## CaTa4O11 (P6322), on the r2SCAN structure
G₀W₀@HSE06 results
theoretical direct band gap: 5.97 eV
lab value: band gap 4.4 eV (powder)

## chalcostibite copper antimony disulfide, based on the r²SCAN-rVV10 crystal structure
LC-ωPBE results
theoretical direct band gap: 6.04 eV
lab value: smallest direct gap 1.6 eV (300 K, optical absorption)